{"compound": "crystalline borazine (BNH₂)", "system": "external pressure of 2 GPa", "method": "LMBJ", "electron band mass [m_e]": 1.72}
{"compound": "CoCeSb₂", "space_group": "P4/nmm", "system": "+0.8% equibiaxial strain in (110)", "method": "PET-OMat-S (machine-learned potential)", "strain energy per atom [meV per atom]": 1.346, "mean biaxial stress (tension positive) [GPa]": 1.172}
{"compound": "Pd₁₀VTi", "space_group": "C2/m", "method": "PET-OMat-S (machine-learned potential)", "lowest zone-center optical phonon frequency (negative if imaginary) [1/cm]": 62.58}
{"compound": "Al₂PbCaO₅", "space_group": "Cm", "method": "MGGAC", "remark": "doubtful", "directionally averaged hole effective mass (harmonic mean) [m_e]": 1.269}
{"compound": "AlTa₅", "space_group": "C2/m", "method": "AM05", "electronic density of states near the Fermi level (within about 0.2 eV) [states/eV per atom]": 0.827}
{"compound": "TlIn₂RbSe₄", "space_group": "P6̄m2", "method": "rSCAN", "directionally averaged hole effective mass (harmonic mean) [m_e]": 0.782}
{"compound": "TaSe₅", "space_group": "Cmcm", "system": "-0.5% equibiaxial strain in (100)", "method": "HSE06+D3(BJ)", "electronic density of states near the Fermi level (within about 0.4 eV) [states/eV per atom]": 0.256, "strain energy per atom [meV per atom]": 0.304, "mean biaxial stress (tension positive) [GPa]": -0.436}
{"compound": "NiAg2Cu2Al5", "space_group": "Cm", "method": "PBEsol+DMFT", "long-time d-shell moment in the paramagnet (maximum over sites) [μ_B]": 0.000, "largest unscreened (instantaneous) d-shell local moment [μ_B]": 0.927, "quasiparticle mass renormalisation": 1.027}
{"compound": "1T-titanium(IV) sulfide", "space_group": "P3̄m1", "system": "+1% uniaxial strain parallel to [0001]", "method": "HSE06+D3(BJ)", "calculated band gap E_g [eV]": 0.6, "expt.": "unstrained TiS2 (C6, P-3m1): optical gap = 0.7 eV (298 K, Ti1+xS2, x near 0)"}
{"compound": "NiMn₄Ta₅", "space_group": "P4/mmm", "method": "PBEsol+DMFT", "long-time d-shell moment in the paramagnet (maximum over sites) [μ_B]": 0.178, "largest unscreened (instantaneous) d-shell local moment [μ_B]": 1.756, "quasiparticle mass renormalisation": 1.235}
{"compound": "C26H16", "space_group": "P-1", "method": "r²SCANh", "calculated band gap E_g [eV]": 0.5, "expt.": "optical gap = 1.4 eV (lowest singlet exciton)"}
{"compound": "C24H16S2", "space_group": "P21", "method": "B3LYP", "calculated direct gap E_g,dir [eV]": 2.967}
{"compound": "Ni₃Ti₂Si₄", "space_group": "P3̄m1", "method": "HSE06 hybrid DFT", "electronic density of states near the Fermi level (within about 0.2 eV) [states/eV per atom]": 0.294}
{"compound": "Ga₃InBSb₅", "space_group": "R3m", "method": "HSE06 hybrid DFT", "calculated band gap E_g [eV]": 0.0}
{"compound": "MoZrTi₂Se₈", "space_group": "C2/m", "system": "-1.5% equibiaxial strain in (100)", "method": "r²SCAN+rVV10", "a [angstrom]": 12.43, "cell length b [angstrom]": 7.053, "unit cell dimension c [angstrom]": 6.107, "volumetric mass density [g/cm³]": 5.672, "average nearest-neighbour interatomic distance [angstrom]": 2.558, "shortest Se–neighbor distance in the first coordination shell [angstrom]": 2.530}
{"compound": "PbNiNa₂O₄", "space_group": "P2/m", "method": "BEEF-vdW", "largest on-site spin moment [μ_B]": 1.545}
{"compound": "Au₃Ni₄", "space_group": "I4/mmm", "system": "in the ferromagnetic phase", "method": "DFT-LDA", "magnetic moment [μ_B/atom]": 0.3}
{"compound": "Ni₃CoPtFe₅", "space_group": "P4mm", "system": "-1.6% equibiaxial strain in (001)", "method": "MGGAC", "magnetic moment [μ_B/atom]": 1.8}
{"compound": "ZnTiLa₂As₂O₂", "space_group": "P4̄m2", "system": "-0.75% uniaxial strain parallel to [100]", "method": "PET-MAD-S 1.6 (machine-learned potential)", "V/N [Å³ per atom]": 19}
{"compound": "CdPb₅SeTe₅", "space_group": "P3m1", "system": "-2.4% equibiaxial strain in (0001)", "method": "HSE03", "calculated band gap E_g [eV]": 0.6}
{"compound": "Hf₂SnPb₃O₉", "space_group": "P4/mmm", "system": "external pressure of 1.5 GPa", "method": "HSE06@PBE", "calculated band gap E_g [eV]": 3.6}
{"compound": "chalcopyrite magnesium silicon phosphide", "system": "-1.5% uniaxial strain parallel to [110]", "method": "LAK", "electron band mass [m_e]": 0.36}
{"compound": "Al₄FeMn₃", "space_group": "P4/mmm", "method": "PET-OMat-S (machine-learned potential)", "remark": "doubtful: it relaxed to a cell whose proportions differ from the given one's by over 8%", "lowest zone-center optical phonon frequency (negative if imaginary) [1/cm]": 110.6}
{"compound": "NiPdYBaO₅", "space_group": "P4mm", "method": "r²SCAN-L", "R(589 nm) [%]": 43.39, "n(589 nm)": 1.786, "extinction coefficient k at 589 nm": 2.204, "n(193 nm)": 1.939, "extinction coefficient k at 193 nm": 0.900}
{"compound": "chalcopyrite magnesium germanium arsenide", "method": "GLLB-SC", "electron band mass [m_e]": 0.11}
{"compound": "HfZrVTe6", "space_group": "Cm", "system": "spins alternating (001) planes", "method": "HSEsol", "magnetic moment [μ_B/atom]": 0.0}
{"compound": "Pd₅CoC₂", "space_group": "C2", "method": "r2SCAN meta-GGA", "electronic density of states near the Fermi level (within about 0.2 eV) [states/eV per atom]": 0.496}
{"compound": "Au₂La₃CaSi₂", "space_group": "P1", "method": "r2SCAN meta-GGA", "E_f [eV per atom]": -0.8}
{"compound": "In₅Ag₈Ni", "space_group": "Amm2", "system": "external pressure of 10 GPa", "method": "DFT (PBEsol)", "V/N [Å³ per atom]": 17}
{"compound": "Cr2PtCu", "space_group": "P4/mmm", "method": "EV93", "calculated band gap E_g [eV]": 0.0}
{"compound": "Au₆Ni", "space_group": "R3̄m", "method": "DFT (PBEsol)", "electronic density of states near the Fermi level (within about 0.2 eV) [states/eV per atom]": 0.407}
{"compound": "CsZn2I5", "space_group": "C2", "method": "r2SCAN meta-GGA", "electron band mass [m_e]": 0.40}